- hexagonal WC (space group #187): LDA volume 10 Å³ per atom [experiment: volume 10.38 Å³/atom (300 K, diffraction)]
- Heusler Pd$_2$HfIn: rev-vdW-DF2 volume 18 Å³ per atom